Relaxed structures from a DFT study of As on S's site in ZnS (F-43m)

They can include metastable forms and reference structures, such as a clean host or a free molecule. Learned potentials proposed many of the starting structures, and made any amorphous part.

A periodic cell (AsS63Zn64, charge +2, atomic moments summing to 0.6 μB), relaxed in r2SCAN:
128
Lattice="-10.7802 0 10.7802 0 10.7802 10.7802 -10.7802 10.7802 0" pbc="T T T"
Zn -5.391 8.075 2.692
Zn -2.956 5.638 2.991
Zn -7.844 10.545 2.998
Zn -10.711 13.504 3.275
S -6.736 6.732 4.042
S -4.04 3.983 4.06
S -9.484 9.428 4.063
S -12.165 12.056 4.174
Zn -5.397 5.382 5.397
Zn -13.474 8.077 5.411
Zn -8.089 8.067 5.404
Zn -2.7 8.085 5.392
Zn -16.174 10.772 5.399
Zn -5.387 10.777 5.395
Zn -10.78 10.735 5.524
Zn -13.493 13.472 5.495
Zn -8.036 13.484 5.533
Zn -10.786 16.23 5.533
S -6.715 4.013 6.714
S -9.451 6.74 6.727
S -4.04 6.723 6.728
S -6.748 9.431 6.727
S -12.136 9.383 6.81
S -14.837 12.099 6.784
S -9.421 12.117 6.79
S -12.131 14.822 6.786
Zn -8.026 5.43 7.993
Zn -2.787 10.696 7.96
Zn -13.465 5.377 8.088
Zn -10.774 8.044 8.143
Zn -16.166 8.084 8.105
Zn -5.397 8.077 8.07
Zn -13.474 10.767 8.131
Zn -8.067 10.761 8.129
Zn -16.167 13.479 8.102
Zn -10.776 13.473 8.135
Zn -5.354 13.468 8.136
Zn -13.492 16.179 8.118
Zn -8.071 16.179 8.127
Zn -10.789 18.877 8.112
S -9.391 4.046 9.287
S -6.738 6.729 9.421
S -4.059 9.411 9.416
S -12.131 17.521 9.446
S -12.112 6.666 9.496
S -14.823 9.416 9.472
S -9.429 9.412 9.456
S -17.532 12.118 9.468
S -12.129 12.121 9.459
S -6.721 12.119 9.455
S -14.835 14.819 9.454
S -9.425 14.824 9.454
Zn -7.942 2.896 10.647
Zn -10.65 5.36 10.722
Zn -2.681 13.33 10.677
Zn -5.362 5.435 10.78
Zn -13.435 8.09 10.79
Zn -8.072 8.078 10.787
Zn -2.706 8.087 10.773
Zn -16.142 10.797 10.803
Zn -10.77 10.78 10.793
Zn -5.388 10.758 10.784
Zn -13.466 13.483 10.795
Zn -8.087 13.463 10.789
Zn -5.405 16.132 10.784
Zn -10.786 16.167 10.788
Zn -8.121 18.852 10.786
S -11.624 3.484 11.926
As -20.732 12.63 11.885
S -14.82 6.728 12.119
S -9.42 6.7 12.137
S -12.118 9.427 12.145
S -6.728 9.415 12.135
S -17.542 9.451 12.128
S -14.814 12.128 12.146
S -9.429 12.12 12.137
S -4.015 12.112 12.122
S -12.125 14.822 12.137
S -6.738 14.811 12.14
S -14.814 17.534 12.143
S -9.435 17.512 12.139
S -12.133 20.233 12.109
S -17.49 14.856 12.154
Zn -5.399 13.441 13.443
Zn -10.807 18.856 13.437
Zn -10.753 8.091 13.456
Zn -13.464 10.78 13.487
Zn -8.079 10.77 13.469
Zn -16.128 13.492 13.476
Zn -10.778 13.471 13.476
Zn -18.828 16.208 13.504
Zn -13.471 16.173 13.476
Zn -8.089 16.161 13.481
Zn -16.159 18.876 13.495
Zn -13.487 21.54 13.479
S -12.081 6.727 14.842
S -14.831 9.423 14.817
S -9.415 9.41 14.818
S -12.123 12.121 14.826
S -6.719 12.108 14.814
S -17.521 12.184 14.847
S -14.819 14.836 14.832
S -9.429 14.816 14.823
S -12.132 17.534 14.817
S -14.808 20.212 14.847
S -17.491 17.53 14.857
S -20.111 14.94 15.016
Zn -10.771 10.761 16.146
Zn -8.075 13.459 16.141
Zn -10.785 16.173 16.142
Zn -13.473 13.474 16.157
Zn -16.15 16.18 16.199
Zn -18.846 18.882 16.189
S -12.116 9.396 17.485
S -14.857 12.142 17.483
S -9.413 12.102 17.485
S -12.133 14.835 17.49
S -17.507 20.218 17.549
S -17.465 14.841 17.592
S -14.809 17.517 17.551
S -20.18 17.559 17.579
Zn -10.793 13.447 18.767
Zn -8.096 10.781 18.863
S -12.217 12.066 19.995
S -20.222 20.234 20.234
S -14.772 14.813 20.263
S -17.506 17.527 20.252
Zn -10.925 10.781 21.402

A periodic cell (AsS26Zn27, charge +2, atomic moments summing to 0.6 μB), relaxed in r2SCAN:
54
Lattice="-8.0852 0 8.0852 0 8.0852 8.0852 -8.0852 8.0852 0" pbc="T T T"
Zn -5.392 5.378 0.02
Zn -8.063 5.377 2.69
Zn -2.702 5.379 2.721
Zn -0.106 2.793 2.81
Zn -5.284 8.077 2.808
S -4.031 3.997 4.05
S -6.719 6.706 4.054
S -9.417 9.373 4.063
Zn -5.361 5.379 5.383
Zn -8.049 8.05 5.428
Zn -2.686 8.031 5.397
Zn -10.774 10.777 5.401
Zn -5.369 10.756 5.437
Zn -8.095 13.459 5.408
S -6.747 4.026 6.727
S -9.427 6.705 6.741
S -9.418 12.082 6.749
S -4.035 6.694 6.756
S -12.108 9.371 6.753
S -6.723 9.401 6.756
Zn -5.278 2.798 7.972
Zn -8.079 5.393 8.093
Zn -10.741 8.05 8.119
Zn -5.385 8.066 8.097
Zn -8.064 10.754 8.104
Zn -2.715 10.76 8.093
Zn -10.758 13.459 8.076
S -9.439 4.022 9.426
S -6.729 6.704 9.44
S -9.413 9.401 9.445
S -4.036 9.398 9.441
S -6.726 12.098 9.442
S -9.418 14.805 9.433
S -12.118 6.711 9.45
As -14.802 9.355 9.451
S -12.106 12.094 9.461
Zn -8.073 8.065 10.783
Zn -10.733 10.753 10.801
Zn -5.388 10.756 10.779
Zn -13.472 13.474 10.785
Zn -10.789 16.146 10.778
S -9.415 6.693 12.131
S -6.728 9.398 12.13
S -9.411 12.122 12.13
S -12.117 14.793 12.135
S -12.063 9.43 12.192
S -14.794 12.096 12.152
Zn -8.077 10.759 13.452
Zn -10.775 13.457 13.479
Zn -13.477 16.144 13.463
S -9.478 9.436 14.776
S -12.123 12.12 14.844
S -14.819 14.799 14.831
Zn -8.179 8.083 16.065

A periodic cell (AsS26Zn27, charge +2, net moment 1 μB), relaxed in HSE06 with forces of up to 0.10 eV/Å left:
54
Lattice="-8.0852 0 8.0852 0 8.0852 8.0852 -8.0852 8.0852 0" pbc="T T T"
Zn -10.773 8.053 2.719
Zn -5.575 8.309 2.82
Zn -3.096 5.771 2.903
Zn -7.992 10.727 3.36
S -4.037 4.019 3.977
S -6.811 6.798 4.043
S -9.472 9.298 4.23
Zn -5.385 5.439 5.288
Zn -2.782 8.046 5.268
Zn -2.709 2.726 5.414
Zn -0.043 5.398 5.417
Zn -10.745 5.362 5.454
Zn -8.095 7.988 5.6
Zn -5.283 10.804 5.609
S -6.716 4.042 6.571
S -4.064 6.731 6.692
S -12.125 9.393 6.72
S -6.714 9.412 6.81
S -9.452 12.128 6.752
S -9.436 6.616 6.926
Zn -5.19 2.91 7.837
Zn -7.912 5.308 8.088
Zn -2.707 5.429 8.058
Zn -10.777 8.11 8.132
Zn -5.362 8.056 8.119
Zn -2.613 10.613 8.064
Zn -8.094 10.786 8.096
Zn -5.438 13.489 8.116
As -15.25 9.749 9.137
S -8.741 3.318 9.33
S -12.349 6.95 9.44
S -9.444 9.451 9.446
S -12.129 12.144 9.427
S -6.76 12.133 9.437
S -9.433 14.858 9.392
S -6.704 6.683 9.47
S -3.993 9.4 9.454
Zn -8.079 8.092 10.723
Zn -5.407 10.764 10.712
Zn -8.102 13.507 10.746
Zn -10.779 10.807 10.776
Zn -13.427 13.486 10.825
S -9.427 6.706 12.055
S -6.721 9.405 12.069
S -12.184 9.522 12.137
S -9.439 12.167 12.092
S -12.073 14.79 12.183
S -14.672 12.189 12.332
Zn -8.094 10.762 13.338
Zn -5.396 8.078 13.423
S -9.506 9.395 14.596
S -14.812 14.812 14.779
S -12.014 12.152 15.018
Zn -8.265 7.986 15.882

A periodic cell (AsS26Zn27, charge -1), relaxed in HSE06:
54
Lattice="-8.0852 0 8.0852 0 8.0852 8.0852 -8.0852 8.0852 0" pbc="T T T"
Zn -5.388 2.703 2.695
Zn -8.087 5.408 2.7
Zn -10.765 8.085 2.697
S -4.04 4.044 4.044
S -6.731 6.721 4.057
S -9.451 9.432 4.064
Zn -8.085 2.701 5.407
Zn -2.693 2.696 5.389
Zn -10.777 5.392 5.39
Zn -5.397 5.398 5.387
Zn -13.469 8.084 5.4
Zn -8.086 8.085 5.376
S -6.724 4.058 6.719
S -9.427 6.733 6.74
S -4.038 6.735 6.734
S -12.105 9.431 6.715
S -6.737 9.429 6.735
S -9.431 12.13 6.737
Zn -10.761 2.7 8.083
Zn -13.467 5.407 8.08
Zn -8.083 5.375 8.083
Zn -2.692 5.399 8.09
Zn -16.164 8.092 8.088
Zn -10.791 8.086 8.081
Zn -5.385 8.089 8.082
Zn -13.47 10.783 8.085
Zn -8.085 10.787 8.083
S -9.449 4.059 9.439
S -12.106 6.719 9.434
S -6.734 6.733 9.431
As -14.821 9.446 9.43
S -9.432 9.43 9.431
S -4.036 9.431 9.435
S -12.104 12.148 9.426
S -6.736 12.13 9.432
S -9.447 14.803 9.432
Zn -8.084 2.698 10.78
Zn -10.779 5.397 10.772
Zn -13.478 8.095 10.772
Zn -8.084 8.088 10.781
Zn -10.795 10.786 10.78
Zn -13.473 13.464 10.78
S -9.433 6.737 12.129
S -12.11 9.425 12.141
S -6.733 9.432 12.131
S -14.826 12.146 12.147
S -9.431 12.121 12.128
S -12.125 14.817 12.125
Zn -8.076 5.399 13.475
Zn -10.779 8.104 13.475
Zn -13.472 10.785 13.458
S -9.445 9.425 14.808
S -12.124 12.121 14.822
S -14.82 14.803 14.805

A periodic cell (AsS26Zn27, net moment 1 μB), relaxed in HSE06:
54
Lattice="-8.0852 0 8.0852 0 8.0852 8.0852 -8.0852 8.0852 0" pbc="T T T"
Zn -2.683 0.006 2.676
Zn -2.698 5.39 2.699
Zn -5.353 8.035 2.741
S -4.031 4.019 4.045
S -9.393 9.443 4.007
S -6.741 6.704 4.066
Zn -5.402 0.007 5.398
Zn -10.778 5.393 5.389
Zn -5.377 5.388 5.382
Zn -0.004 5.388 5.393
Zn -8.069 8.09 5.384
Zn -2.693 8.074 5.386
Zn -10.778 10.765 5.391
S -6.765 4.075 6.709
S -4.04 6.722 6.737
S -9.445 6.762 6.727
S -6.727 9.43 6.736
S -9.433 12.106 6.731
S -12.162 9.446 6.774
Zn -0.036 8.037 8.041
Zn -5.389 2.845 8.079
Zn -8.094 5.428 8.072
Zn -2.688 5.388 8.075
Zn -10.788 8.094 8.099
Zn -5.382 8.085 8.08
Zn -8.08 10.777 8.085
Zn -5.387 13.472 8.084
S -9.45 4.069 9.403
S -12.107 6.709 9.429
S -6.733 6.74 9.434
As -14.815 9.355 9.428
S -9.43 9.432 9.438
S -4.038 9.431 9.428
S -6.735 12.117 9.431
S -9.448 14.789 9.434
S -12.101 12.157 9.462
Zn -8.09 2.843 10.795
Zn -5.372 5.429 10.792
Zn -8.086 8.086 10.783
Zn -10.78 10.771 10.796
Zn -5.391 10.778 10.777
Zn -8.083 13.471 10.779
S -9.427 6.72 12.125
S -12.105 9.416 12.149
S -6.738 9.43 12.129
S -9.433 12.124 12.13
S -12.109 14.85 12.14
S -14.785 12.156 12.151
Zn -13.454 10.771 13.476
Zn -8.098 10.771 13.474
S -9.45 9.414 14.798
S -12.119 12.124 14.823
S -14.816 14.789 14.801
Zn -10.774 10.768 16.154

A periodic cell (AsS26Zn27, charge +3, net moment 2 μB), relaxed in HSE06 with forces of up to 0.16 eV/Å left:
54
Lattice="-8.0852 0 8.0852 0 8.0852 8.0852 -8.0852 8.0852 0" pbc="T T T"
Zn -2.92 5.623 2.94
Zn -5.18 7.887 2.979
Zn -8.231 10.925 3.369
S -4.022 3.983 4.018
S -6.803 6.75 4.03
S -9.508 9.319 4.193
Zn -5.358 5.422 5.305
Zn -10.767 5.383 5.408
Zn -8.071 8.043 5.527
Zn -10.811 10.784 5.48
Zn -5.34 10.762 5.532
Zn -8.078 13.495 5.481
S -6.739 4.067 6.587
S -4.035 6.733 6.687
S -9.444 6.682 6.815
S -12.158 9.39 6.781
S -6.722 9.411 6.793
S -9.436 12.126 6.765
Zn -5.183 2.968 7.846
Zn -0.27 7.859 7.846
Zn -7.941 5.441 8.01
Zn -2.74 10.635 8.011
Zn -2.715 5.409 8.064
Zn -10.736 8.116 8.116
Zn -5.364 8.059 8.089
Zn -8.084 10.777 8.098
Zn -5.415 13.426 8.117
As -7.386 1.988 9.022
S -8.939 3.539 9.277
S -6.714 6.718 9.444
S -12.156 6.759 9.421
S -9.42 9.436 9.444
S -4.025 9.403 9.441
S -6.746 12.112 9.442
S -12.129 12.15 9.459
S -9.465 14.817 9.459
Zn -8.059 8.1 10.738
Zn -5.402 10.757 10.734
Zn -5.367 5.437 10.799
Zn -2.745 8.062 10.801
Zn -10.749 10.792 10.752
Zn -8.094 13.446 10.751
S -9.364 6.706 12.11
S -6.713 9.408 12.09
S -12.129 9.496 12.132
S -9.457 12.15 12.103
S -12.119 14.806 12.176
S -14.703 12.188 12.28
Zn -8.081 10.779 13.327
Zn -10.792 8.053 13.396
Zn -5.401 8.095 13.449
S -9.444 9.428 14.685
S -12.067 12.134 14.901
S -14.78 14.838 14.866

A periodic cell (AsS26Zn27, charge +1), relaxed in HSE06 with forces of up to 0.11 eV/Å left:
54
Lattice="-8.0852 0 8.0852 0 8.0852 8.0852 -8.0852 8.0852 0" pbc="T T T"
Zn -2.695 5.378 2.717
Zn -5.327 8.015 2.769
S -4.038 3.997 4.044
S -9.344 9.433 3.958
S -6.723 6.693 4.061
Zn -10.774 5.395 5.39
Zn -5.363 5.378 5.386
Zn -0.027 5.381 5.389
Zn -8.043 8.082 5.387
Zn -2.691 8.07 5.392
Zn -10.779 10.772 5.389
Zn -5.36 10.76 5.405
S -6.789 4.077 6.713
S -4.043 6.717 6.736
S -9.461 6.799 6.718
S -6.725 9.425 6.734
S -9.432 12.082 6.734
S -12.214 9.437 6.82
Zn -0.058 8.013 8.009
Zn -5.362 2.951 8.053
Zn -2.689 5.383 8.056
Zn -8.105 5.464 8.059
Zn -10.788 8.09 8.129
Zn -5.383 8.083 8.081
Zn -8.07 10.764 8.095
Zn -5.39 13.46 8.087
S -9.446 4.074 9.377
S -12.111 6.695 9.445
S -6.735 6.738 9.43
As -14.817 9.314 9.428
S -9.43 9.426 9.443
S -4.035 9.43 9.423
S -6.737 12.12 9.432
S -9.443 14.778 9.421
S -12.104 12.166 9.486
Zn -2.687 8.085 10.735
Zn -8.113 2.954 10.824
Zn -5.364 5.468 10.802
Zn -8.084 8.083 10.783
Zn -10.773 10.757 10.801
Zn -5.401 10.766 10.765
Zn -8.08 13.461 10.779
S -9.431 6.719 12.124
S -6.744 9.431 12.131
S -9.44 12.127 12.124
S -12.106 9.409 12.151
S -14.759 12.164 12.155
S -12.093 14.878 12.154
Zn -5.429 8.083 13.475
Zn -8.109 10.766 13.46
S -9.445 9.413 14.801
S -12.118 12.13 14.821
S -14.828 14.772 14.8
Zn -10.786 10.761 16.144

A periodic cell (AsS26Zn27, charge +1, net moment 2 μB), relaxed in HSE06:
54
Lattice="-8.0852 0 8.0852 0 8.0852 8.0852 -8.0852 8.0852 0" pbc="T T T"
Zn -5.396 5.392 0.016
Zn -8.066 5.392 2.685
Zn -2.7 5.388 2.698
Zn -0.148 2.86 2.835
Zn -5.275 8.064 2.817
S -4.041 4.028 4.04
S -6.723 6.726 4.047
S -9.424 9.396 4.041
Zn -2.692 2.705 5.391
Zn -10.779 5.4 5.388
Zn -5.383 5.387 5.382
Zn -2.691 8.037 5.39
Zn -8.051 8.074 5.408
Zn -5.373 10.774 5.417
Zn -8.084 13.473 5.399
S -6.768 4.048 6.72
S -9.434 6.744 6.735
S -4.042 6.71 6.745
S -12.127 9.397 6.742
S -6.728 9.429 6.744
S -9.424 12.114 6.744
Zn -5.255 2.858 7.929
Zn -0.123 8.069 7.95
Zn -8.082 5.427 8.084
Zn -10.762 8.075 8.116
Zn -5.385 8.081 8.081
Zn -8.073 10.775 8.094
Zn -2.724 10.781 8.071
Zn -10.767 13.474 8.082
S -9.443 4.046 9.401
S -12.125 6.73 9.447
S -6.735 6.737 9.432
As -14.808 9.348 9.443
S -9.425 9.429 9.439
S -4.045 9.429 9.425
S -6.733 12.125 9.433
S -9.42 14.823 9.424
S -12.119 12.123 9.457
Zn -5.391 5.424 10.776
Zn -8.087 8.082 10.781
Zn -2.711 8.08 10.752
Zn -10.753 10.774 10.793
Zn -5.395 10.777 10.771
S -9.422 6.71 12.124
S -6.741 9.429 12.12
S -14.791 12.125 12.137
S -9.428 12.149 12.117
S -12.123 14.828 12.126
S -12.071 9.444 12.182
Zn -8.096 10.782 13.439
Zn -5.414 8.079 13.453
S -9.482 9.457 14.768
S -12.133 12.149 14.826
S -14.825 14.82 14.827

A periodic cell (AsS26Zn27, charge +3, net moment 2 μB), relaxed in DD-RSH-CAM:
54
Lattice="-8.0852 0 8.0852 0 8.0852 8.0852 -8.0852 8.0852 0" pbc="T T T"
Zn -2.896 5.598 2.915
Zn -5.21 7.915 2.937
Zn -8.257 10.952 3.414
S -4.018 3.977 4.016
S -6.804 6.755 4.02
S -9.505 9.311 4.202
Zn -5.359 5.425 5.293
Zn -10.767 5.38 5.404
Zn -8.068 8.03 5.528
Zn -10.817 10.766 5.483
Zn -5.325 10.757 5.532
Zn -8.061 13.501 5.485
S -6.735 4.072 6.595
S -4.034 6.725 6.691
S -9.449 6.675 6.819
S -12.16 9.385 6.789
S -6.726 9.418 6.781
S -9.433 12.123 6.753
Zn -5.153 2.983 7.831
Zn -0.285 7.832 7.832
Zn -7.943 5.444 8.017
Zn -2.744 10.633 8.017
Zn -2.708 5.401 8.071
Zn -10.734 8.109 8.118
Zn -5.365 8.059 8.078
Zn -8.086 10.775 8.098
Zn -5.409 13.425 8.12
As -7.417 2.017 9.018
S -8.969 3.569 9.316
S -6.702 6.716 9.442
S -12.15 6.756 9.422
S -9.425 9.437 9.447
S -4.027 9.396 9.441
S -6.747 12.113 9.441
S -12.13 12.155 9.457
S -9.465 14.818 9.459
Zn -8.056 8.096 10.733
Zn -5.402 10.754 10.733
Zn -2.738 8.064 10.801
Zn -10.752 10.797 10.752
Zn -8.097 13.446 10.75
Zn -13.453 13.515 10.803
S -9.358 6.706 12.108
S -6.714 9.406 12.091
S -12.132 9.493 12.118
S -9.451 12.146 12.108
S -12.119 14.811 12.172
S -14.694 12.186 12.291
Zn -8.075 10.776 13.335
Zn -10.8 8.051 13.389
Zn -5.4 8.094 13.449
S -9.446 9.427 14.688
S -12.06 12.138 14.907
S -14.773 14.845 14.875

A periodic cell (AsS26Zn27, charge +2, net moment 1 μB), relaxed in DD-RSH-CAM:
54
Lattice="-8.0852 0 8.0852 0 8.0852 8.0852 -8.0852 8.0852 0" pbc="T T T"
Zn -5.441 5.408 0.034
Zn -10.769 8.054 2.721
Zn -5.592 8.325 2.809
Zn -3.088 5.759 2.871
Zn -7.981 10.721 3.389
S -4.031 4.017 3.967
S -6.81 6.8 4.04
S -9.471 9.289 4.241
Zn -5.383 5.437 5.279
Zn -2.785 8.04 5.254
Zn -2.713 2.721 5.412
Zn -0.042 5.399 5.415
Zn -10.744 5.361 5.457
Zn -8.093 7.974 5.609
Zn -5.268 10.803 5.621
S -6.72 4.044 6.567
S -4.06 6.727 6.688
S -12.127 9.392 6.718
S -9.454 12.13 6.748
S -6.716 9.414 6.808
S -9.438 6.609 6.941
Zn -5.188 2.913 7.83
Zn -7.912 5.3 8.098
Zn -2.707 5.427 8.065
Zn -10.78 8.11 8.132
Zn -5.36 8.053 8.114
Zn -2.608 10.613 8.075
Zn -8.097 10.786 8.094
As -15.268 9.762 9.142
S -8.747 3.324 9.357
S -12.362 6.964 9.438
S -9.445 9.451 9.447
S -12.132 12.144 9.427
S -6.762 12.134 9.437
S -9.429 14.867 9.388
S -6.7 6.683 9.47
S -3.994 9.397 9.454
Zn -8.077 8.091 10.722
Zn -5.408 10.761 10.711
Zn -8.101 13.51 10.744
Zn -10.779 10.808 10.776
Zn -13.427 13.484 10.828
S -9.426 6.697 12.043
S -6.719 9.404 12.069
S -12.187 9.524 12.132
S -9.44 12.173 12.09
S -12.067 14.789 12.181
S -14.657 12.192 12.347
Zn -8.094 10.763 13.334
Zn -5.393 8.076 13.42
S -9.516 9.403 14.586
S -14.811 14.816 14.778
S -12.006 12.158 15.035
Zn -8.276 7.983 15.864

A periodic cell (AsS26Zn27, charge +1, net moment 2 μB), relaxed in DD-RSH-CAM with forces of up to 0.13 eV/Å left:
54
Lattice="-8.0852 0 8.0852 0 8.0852 8.0852 -8.0852 8.0852 0" pbc="T T T"
Zn -5.404 5.408 0.025
Zn -8.057 5.409 2.678
Zn -2.695 5.383 2.703
Zn -0.169 2.857 2.847
Zn -5.252 8.05 2.839
S -4.035 4.023 4.045
S -9.434 9.394 4.049
S -6.718 6.731 4.059
Zn -10.778 5.392 5.389
Zn -5.377 5.383 5.387
Zn -2.69 8.044 5.391
Zn -8.059 8.073 5.413
Zn -10.775 10.785 5.392
Zn -5.374 10.777 5.423
Zn -8.086 13.469 5.396
S -6.769 4.045 6.717
S -9.434 6.738 6.738
S -4.041 6.717 6.747
S -12.12 9.395 6.731
S -6.729 9.428 6.741
S -9.427 12.112 6.74
Zn -5.242 2.855 7.908
Zn -0.143 8.063 7.93
Zn -8.081 5.416 8.084
Zn -10.757 8.076 8.11
Zn -5.387 8.086 8.085
Zn -8.075 10.774 8.092
Zn -2.732 10.785 8.07
Zn -10.771 13.469 8.081
S -9.444 4.043 9.399
S -6.736 6.735 9.431
As -14.801 9.341 9.449
S -9.426 9.429 9.437
S -4.042 9.43 9.428
S -6.734 12.123 9.433
S -9.427 14.831 9.42
S -12.113 6.734 9.451
S -12.122 12.115 9.455
Zn -5.393 5.411 10.774
Zn -8.082 8.086 10.78
Zn -2.716 8.078 10.759
Zn -10.748 10.774 10.791
Zn -5.392 10.777 10.774
S -9.42 6.716 12.125
S -6.739 9.431 12.124
S -14.794 12.117 12.134
S -9.42 12.163 12.102
S -12.125 14.817 12.123
S -12.07 9.454 12.185
Zn -5.406 8.076 13.447
Zn -8.098 10.786 13.431
S -9.484 9.47 14.766
S -12.145 12.163 14.836
S -14.83 14.828 14.82

A periodic cell (AsS26Zn27, charge -1), relaxed in DD-RSH-CAM:
54
Lattice="-8.0852 0 8.0852 0 8.0852 8.0852 -8.0852 8.0852 0" pbc="T T T"
Zn -5.388 2.703 2.695
Zn -8.087 5.408 2.7
Zn -10.765 8.085 2.697
S -4.04 4.044 4.044
S -6.731 6.721 4.057
S -9.451 9.432 4.064
Zn -8.085 2.701 5.407
Zn -2.693 2.696 5.389
Zn -10.777 5.392 5.39
Zn -5.397 5.398 5.387
Zn -13.469 8.084 5.4
Zn -8.086 8.085 5.376
S -6.724 4.058 6.719
S -9.427 6.733 6.74
S -4.038 6.735 6.734
S -12.105 9.431 6.715
S -6.737 9.429 6.735
S -9.431 12.13 6.737
Zn -10.761 2.7 8.083
Zn -13.467 5.407 8.08
Zn -8.083 5.375 8.083
Zn -2.692 5.399 8.09
Zn -16.164 8.092 8.088
Zn -10.791 8.086 8.081
Zn -5.385 8.089 8.082
Zn -13.47 10.783 8.085
Zn -8.085 10.787 8.083
S -9.449 4.059 9.439
S -12.106 6.719 9.434
S -6.734 6.733 9.431
As -14.821 9.446 9.43
S -9.432 9.43 9.431
S -4.036 9.431 9.435
S -12.104 12.148 9.426
S -6.736 12.13 9.432
S -9.447 14.803 9.432
Zn -8.084 2.698 10.78
Zn -10.779 5.397 10.772
Zn -13.478 8.095 10.772
Zn -8.084 8.088 10.781
Zn -10.795 10.786 10.78
Zn -13.473 13.464 10.78
S -9.433 6.737 12.129
S -12.11 9.425 12.141
S -6.733 9.432 12.131
S -14.826 12.146 12.147
S -9.431 12.121 12.128
S -12.125 14.817 12.125
Zn -8.076 5.399 13.475
Zn -10.779 8.104 13.475
Zn -13.472 10.785 13.458
S -9.445 9.425 14.808
S -12.124 12.121 14.822
S -14.82 14.803 14.805

A periodic cell (AsS26Zn27, net moment 1 μB), relaxed in DD-RSH-CAM:
54
Lattice="-8.0852 0 8.0852 0 8.0852 8.0852 -8.0852 8.0852 0" pbc="T T T"
Zn -2.683 0.007 2.678
Zn -2.698 5.388 2.702
Zn -5.34 8.019 2.757
S -4.03 4.016 4.046
S -9.387 9.448 4
S -6.746 6.701 4.071
Zn -5.4 0.009 5.398
Zn -10.778 5.392 5.389
Zn -5.374 5.386 5.381
Zn -0.007 5.386 5.394
Zn -8.071 8.092 5.384
Zn -2.692 8.068 5.386
Zn -10.778 10.758 5.391
S -6.77 4.081 6.703
S -4.041 6.723 6.738
S -9.447 6.765 6.725
S -6.728 9.431 6.736
S -9.434 12.103 6.73
S -12.169 9.451 6.781
Zn -0.05 8.021 8.026
Zn -5.388 2.861 8.078
Zn -8.095 5.43 8.07
Zn -2.687 5.386 8.072
Zn -10.788 8.096 8.098
Zn -5.383 8.085 8.081
Zn -8.08 10.776 8.085
Zn -5.387 13.469 8.084
S -9.455 4.074 9.398
S -12.104 6.707 9.425
S -6.733 6.741 9.433
As -14.814 9.341 9.427
S -9.43 9.432 9.437
S -4.039 9.432 9.429
S -6.735 12.117 9.431
S -9.452 14.787 9.438
S -12.096 12.162 9.467
Zn -8.089 2.858 10.796
Zn -5.37 5.431 10.793
Zn -8.086 8.086 10.783
Zn -10.777 10.77 10.796
Zn -5.391 10.778 10.777
Zn -8.083 13.469 10.779
S -9.425 6.72 12.124
S -6.738 9.431 12.128
S -9.433 12.125 12.13
S -12.108 14.853 12.142
S -12.101 9.419 12.153
S -14.779 12.162 12.157
Zn -13.453 10.77 13.479
Zn -8.098 10.77 13.471
S -9.455 9.418 14.794
S -12.119 12.125 14.823
S -14.811 14.787 14.797
Zn -10.777 10.767 16.154

A periodic cell (AsS26Zn27, charge +1), relaxed in DD-RSH-CAM:
54
Lattice="-8.0852 0 8.0852 0 8.0852 8.0852 -8.0852 8.0852 0" pbc="T T T"
Zn -2.701 5.37 2.714
Zn -5.311 7.99 2.79
S -9.314 9.445 3.929
S -4.028 3.985 4.051
S -6.737 6.684 4.067
Zn -10.778 5.404 5.389
Zn -5.363 5.37 5.381
Zn -8.04 8.092 5.382
Zn -2.692 8.056 5.388
Zn -10.781 10.735 5.389
Zn -5.356 10.759 5.407
Zn -8.107 13.453 5.395
S -6.807 4.093 6.704
S -4.038 6.706 6.737
S -9.462 6.81 6.709
S -6.722 9.43 6.737
S -9.442 12.068 6.725
S -12.243 9.447 6.856
Zn -0.075 7.993 7.992
Zn -5.378 2.988 8.064
Zn -8.111 5.484 8.057
Zn -10.79 8.093 8.129
Zn -5.378 8.08 8.076
Zn -8.074 10.763 8.094
Zn -2.702 10.758 8.057
Zn -10.769 13.455 8.061
Zn -5.39 13.454 8.088
S -9.454 4.085 9.365
S -12.109 6.693 9.437
S -6.734 6.751 9.434
As -14.81 9.282 9.425
S -9.433 9.431 9.444
S -4.037 9.43 9.419
S -6.735 12.11 9.431
S -9.448 14.777 9.426
S -12.097 12.172 9.499
Zn -2.681 8.094 10.733
Zn -8.102 2.986 10.809
Zn -5.356 5.484 10.807
Zn -8.092 8.081 10.787
Zn -10.767 10.76 10.807
Zn -5.397 10.763 10.769
Zn -8.081 13.454 10.774
S -9.43 6.705 12.125
S -6.746 9.43 12.127
S -9.439 12.135 12.134
S -12.101 9.411 12.153
S -14.746 12.174 12.158
S -12.092 14.898 12.157
Zn -5.43 8.094 13.482
Zn -8.112 10.76 13.458
S -9.453 9.41 14.796
S -12.114 12.134 14.818
S -14.819 14.77 14.796

A periodic cell (AsS26Zn27, charge +1), relaxed in DD-RSH-CAM:
54
Lattice="-8.0852 0 8.0852 0 8.0852 8.0852 -8.0852 8.0852 0" pbc="T T T"
Zn -2.704 5.374 2.699
Zn -0.127 2.901 2.82
Zn -5.269 8.039 2.824
S -4.039 4.009 4.041
S -6.73 6.715 4.05
S -9.402 9.415 4.017
Zn -10.778 5.412 5.389
Zn -5.38 5.374 5.378
Zn -2.692 8.026 5.388
Zn -8.05 8.085 5.396
Zn -10.778 10.765 5.391
Zn -5.363 10.773 5.416
Zn -8.085 13.459 5.402
S -6.785 4.063 6.718
S -4.042 6.698 6.745
S -9.441 6.771 6.73
S -6.722 9.429 6.737
S -9.427 12.096 6.74
S -12.153 9.415 6.765
Zn -0.123 8.049 7.948
Zn -5.273 2.901 7.951
Zn -8.09 5.454 8.077
Zn -10.775 8.086 8.119
Zn -5.377 8.081 8.075
Zn -8.074 10.761 8.093
Zn -2.719 10.777 8.061
Zn -10.763 13.461 8.081
Zn -5.399 13.465 8.1
S -9.443 4.058 9.384
S -12.123 6.719 9.441
S -6.735 6.754 9.432
As -14.81 9.32 9.438
S -9.431 9.43 9.445
S -4.038 9.43 9.419
S -6.735 12.11 9.432
S -9.424 14.812 9.427
S -12.115 12.139 9.477
Zn -2.698 8.089 10.747
Zn -5.382 5.453 10.784
Zn -8.093 8.082 10.789
Zn -10.755 10.773 10.802
Zn -5.395 10.762 10.771
Zn -8.067 13.466 10.768
S -9.422 6.697 12.123
S -6.747 9.431 12.128
S -14.771 12.14 12.14
S -9.433 12.155 12.123
S -12.116 14.854 12.133
S -12.071 9.438 12.182
Zn -8.106 10.779 13.443
Zn -5.418 8.088 13.466
S -9.484 9.445 14.765
S -12.126 12.154 14.822
S -14.821 14.807 14.822
